DFT results

With r²SCAN, we obtain for ordered Zr$_{0.5}$Ti$_{0.5}$O$_2$ (No. 47) a mean atomic volume of 12 Å^3/atom.

Calculations on Nb1 Se8 W3 (No. 25) with rSCAN yield an electronic density of states near the Fermi level (within about 0.4 eV) of 0.238 states/eV per atom.

With vdW-DF, we obtain for an Au$_{\mathrm{Ni}}$ center in L12 PdNi$_3$ (dopant: Au, 4.17%) an electronic density of states near the Fermi level (within about 0.4 eV) of 1.537 states/eV per atom, a spin polarisation in the vicinity of the Fermi level of -64.92 %, a total magnetization of the cell of 17.23 Bohr magnetons and a highest spin magnetic moment among all atomic sites of 0.686 Bohr magnetons.

With GGA-PBE, we obtain for the (001) surface of fcc Ir (Fm-3m) (5.8 Å film) a mean nearest-neighbour distance of 2.677 Å, a separation of the film's two opposite outermost atomic planes of 3.696 Å and a minimum interatomic distance of 2.677 Å.

Calculations on ordered In$_{0.8}$Al$_{0.2}$As (No. 160) with PET-MAD-S 1.6 (machine-learned potential) yield a G$_{VRH}$ of 26.93 GPa, a Hill Young's modulus E$_H$ of 70.02 GPa, a C11 of 99.44 GPa, a C12 of 40.76 GPa, a C13 of 33.27 GPa and a C33 of 111.5 GPa.

With GGA-PBEsol, we obtain for Au3 Ni1 (No. 12) a computed electronic band gap of 0.0 eV.

With GGA-PBEsol, we obtain for the (0001) hexagonal La$_2$O$_3$ surface (film thickness 18.1 Å) a CBM depth below vacuum of 1.6 eV. Measurements on La2O3 (P-3m1) find an electron affinity of 1.9 eV.

Calculations on ordered Cs$_{0.5}$Rb$_{0.5}$CuO$_2$ (No. 38) with GGA-PBEsol yield a mean atomic volume of 21 Å^3/atom.

With HSE, we obtain for the (100) ordered In$_{0.5}$Al$_{0.5}$P surface (No. 31) (film thickness 8.0 Å) an ionisation energy of 6.1 eV.

Calculations on the (10-10) α-NiS surface (film thickness 6.0 Å) with LDA yield a WF of 5.4 eV.

With GGA-PBEsol, we obtain for the (101) Bi2 Fe2 Rb1 surface (No. 139) (film thickness 10.5 Å) a mean nearest-neighbour distance of 2.717 Å, a separation of the film's two opposite outermost atomic planes of 9.247 Å and a minimum interatomic distance of 2.335 Å.

With LDA, we obtain for C49-TiSi$_2$ (remark: doubtful: it includes the strain energy of another functional's geometry) a ΔH$_f$ of -0.6 eV/atom. When TiSi2 (orthorhombic, Fddd) is measured, the formation enthalpy is -42.9 kcal/mol.

Calculations on the (010) surface of ZrTiGe2 (Amm2) (3.9 Å film) with GGA-PBE yield a mean nearest-neighbour distance of 2.688 Å, a separation of the film's two opposite outermost atomic planes of 2.253 Å and a minimum interatomic distance of 2.645 Å.

With GGA-PBE, we obtain for C54 TiGe$_2$ (No. 70) a unit-cell edge length a of 5.069 Å, a unit-cell edge length b of 8.660 Å, a c of 8.828 Å, a ρ of 6.621 g/cm^3, a mean nearest-neighbour distance of 2.640 Å and a minimum interatomic distance of 2.640 Å. Measurements on TiGe2 (Fddd) find a = 8.611, b = 5.031, c = 8.789 Å (powder XRD, on the paper's own axes) and a density of 6.69 g/cm³ (TiSi2 type, X-ray).

With MACE-MPA-0 (machine-learned potential), we obtain for Ba1 S1 (No. 194) a mean atomic volume of 34 Å^3/atom. In experiments on Ba1 S1 (Fm-3m), the volume is 32.58 Å³/atom (diffraction).

With HSE, we obtain for ordered BiSbTe$_{2.5}$Se$_{0.5}$ (No. 8) a computed electronic band gap of 0.4 eV.

Calculations on ordered Cd$_{0.6}$Hg$_{0.4}$Se$_{0.4}$Te$_{0.6}$ (No. 160) with GGA-PBEsol yield a ΔH$_f$ of -0.3 eV/atom.

Calculations on a neutral V$_{\mathrm{Cd}}$ center in Cd1 Fe1 O2 (No. 166) (supercell of 28 atoms) with GGA-PBE yield an electronic density of states near the Fermi level (within about 0.4 eV) of 0.469 states/eV per atom, a spin polarisation in the vicinity of the Fermi level of -92.61 %, a total magnetization of the cell of 30.24 Bohr magnetons and a highest spin magnetic moment among all atomic sites of 3.760 Bohr magnetons.

Calculations on the (100) Ge2 Re1 surface (No. 12) (film thickness 12.0 Å) with r²SCAN yield a computed electronic band gap of 0.0 eV.

With WC, we obtain for a neutral Au$_{\mathrm{Sn}}$ center in Au1 Sn1 (No. 63) (32-atom supercell at -1.5% (11-20) epitaxial strain) an electronic density of states near the Fermi level (within about 0.4 eV) of 0.354 states/eV per atom.

With HSE06@PBE, we obtain for the (001) surface of monoclinic ZrO2 (P21/c) (10.4 Å film) a CBM depth below vacuum of 2.8 eV. Measurements on ZrO2 (phase not stated) find an electron affinity of 2.4 eV.

Calculations on the (100) Ir1 O4 W1 surface (No. 65) (film thickness 13.2 Å) with GGA-PBE yield a surface energy of 1.6 J m-2.

With GGA-PBE, we obtain for a neutral I vacancy (3-fold site) in SrI2 (Pnma) (24-atom cell) an average outward displacement of the defect's nearest neighbors of -0.066 Å and a maximum host-atom displacement of 0.093 Å.

Calculations on the (100) surface of CaMnBi2 (P4/nmm) (9.0 Å film) with r²SCAN (remark: not the ground state; doubtful) yield a WF of 3.7 eV.